Calculated properties

GGA-PBEsol predicts that ZnCu2Ba2O2Se2 (I4/mmm, #139) has a V/N of 18 Å³ per atom.
optB86b-vdW predicts that 1T-MnSe2 (+0.75% equibiaxial strain in (0001)) has a V/N of 20 Å³ per atom. In the lab, unstrained MnSe2 (Pa-3) shows a volume of 22.02 Å³/atom (diffraction).
PET-OMat-S (machine-learned potential) predicts that Na3KSe2 (P-4m2, #115) has a V/N of 30 Å³ per atom.
PBEsol0 predicts that ZnCd5O6 (P-4m2, #115) has a V/N of 18 Å³ per atom.
HSE gives AlInCaCl6 (P312, #149) a V/N of 30 Å³ per atom.
HSE predicts that Au2Ni2La3 (C2/m, #12) has a V/N of 24 Å³ per atom.
r2SCAN+D3(BJ) predicts that CdNa2Cl4 (Cmmm, #65) has a V/N of 24 Å³ per atom.
r²SCAN predicts that AlB2AsPSb (Cm) has a V/N of 18 Å³ per atom.
GGA-PBEsol predicts that Be3Cd2S3Se2 (Imm2, #44) has a V/N of 19 Å³ per atom.
GGA-PBEsol predicts that InZn3Mg4 (P4/mmm, #123) has a V/N of 19 Å³ per atom.
GGA-PBEsol predicts that MgHg2Te3 (Cmc21) has a V/N of 34 Å³ per atom.
r²SCAN predicts that InAsO4 (I-4) has a V/N of 19 Å³ per atom.
PET-MAD-S 1.6 (machine-learned potential) predicts that BiSrBS4 (C2/m, #12) has a V/N of 24 Å³ per atom.
HSE predicts that WV4 (I4/m, #87) has a V/N of 14 Å³ per atom.
GGA-PBEsol gives Ca4GeS5 (I4, #79) (pressure: 2 GPa) a V/N of 21 Å³ per atom.
MS2 gives NbAu3SeTe3 (R3m, #160) a V/N of 29 Å³ per atom.